Calculated properties

| compound | space group | system | functional | remark | result | measured |
|---|---|---|---|---|---|---|
| MgMnCu4Zn2 | P4/mmm | - | DFT (PBEsol) | - | calculated band gap 0.00 eV | - |
| Ag3IrPt4 | P3m1 | biaxially strained by +0.5% in the (0001) plane | DFT (PBEsol) | - | volume 15.5 Å³/atom | - |
| GePdZr | Pnma | - | AM05 | - | formation energy -0.97 eV/atom | - |
| CSn4 | I4_1/amd | - | DFT-LDA | doubtful: it includes the strain energy of another functional's geometry | formation energy 0.66 eV/atom | - |
| AuBiO6Sr2 | C2/m | - | PBEsol+D3(BJ) | - | calculated band gap 1.45 eV | - |
| Ba3SiF2 | Immm | - | r2SCAN meta-GGA | - | formation energy -2.08 eV/atom | - |
| MnO8Rh2W | Cmmm | (100) biaxial strain, ε_∥ = -3.6%, ε_⊥ = 0 | HSE06 hybrid DFT | - | calculated band gap 0.00 eV | - |
| AlO3Ti | Pnma | +1.5% [010] uniaxial strain | r2SCAN meta-GGA | - | volume 9.0 Å³/atom | - |
| Na2O4Pt3 | Immm | - | LAK | doubtful: it includes the strain energy of another functional's geometry | formation energy -1.08 eV/atom | - |
| PbSi5 | Fmm2 | -3% [100] uniaxial strain | OFR2 | - | density of states within about 0.4 eV of the Fermi level 0.155 states/eV per atom | - |
| Al2Nb2C3 | C2/m | - | PET-MAD-S 1.6 (machine-learned potential) | - | shear modulus (Hill average) 120.7 GPa; Young's modulus (Hill average) 299.1 GPa; Poisson's ratio (Hill average) 0.239; longitudinal speed of sound in a polycrystal 7.961 km/s; transverse speed of sound in a polycrystal 4.660 km/s; elastic Debye temperature 676.2 K | - |
| AlGaSe3 | Cmc2_1 | +2% [001] uniaxial strain | r2SCAN+D3(BJ) | - | calculated smallest direct gap 1.313 eV | - |
| AgInS2 | R-3m | pressure: 4 GPa | r2SCAN meta-GGA | - | volume 19.0 Å³/atom | AgInS2 (R-3m) at ambient pressure: volume 19.76 Å³/atom (diffraction) |
| Hf4S9TeZr | P3m1 | biaxially strained by +0.5% in the (0001) plane | HSE06+D3(BJ) | - | calculated band gap 0.00 eV | - |
| Sn2Y | Cmcm | biaxially strained by -1.2% in the (001) plane | MVS | - | calculated band gap 0.00 eV | - |
| CaLaGeSn | Amm2 | - | DFT-LDA | - | volume 27.1 Å³/atom | - |
| Sc2Ag2Cu2CdIn | P-4m2 | - | DFT (PBEsol) | - | lowest optical phonon at the zone centre (negative if imaginary) 28.13 cm⁻¹ | - |
| Sn3SeTe2 | I4/mmm | +0.5% uniaxial strain along [001] | MS-B86bl | - | energy relative to the unstrained cell 0.284 meV/atom; uniaxial stress, positive in tension 0.596 GPa | - |
| La2Ni4InSi3 | P-4m2 | - | DFT (PBEsol) | - | volume 16.7 Å³/atom | - |
| ordered Sn0.5Ge2.5Pb | Pmm2 | -1.5% [001] uniaxial strain | HSE06 hybrid DFT | - | calculated band gap 0.00 eV | - |
| C2H6Ca | P2_1/c | - | rVV10 | - | calculated band gap 3.12 eV | - |
| Al4CdCoO8 | F-43m | - | r2SCAN meta-GGA | - | electron effective mass 2.74 m_e | - |
| Mg2TiSiN4 | Pmn21 | +0.5% biaxial strain in the (001) plane | HSE06 hybrid DFT | - | calculated smallest direct gap 4.364 eV; energy relative to the unstrained cell 0.488 meV/atom; mean in-plane stress, positive in tension 1.496 GPa | - |
| O2Se | P2_1 | - | SevenNet-l3i5+D3(BJ) (machine-learned potential) | doubtful: it relaxed to a cell whose proportions differ from the given one's by over 8% | volume 15.3 Å³/atom | O2Se (P42/mbc): volume 14.75 Å³/atom (286 K, diffraction) |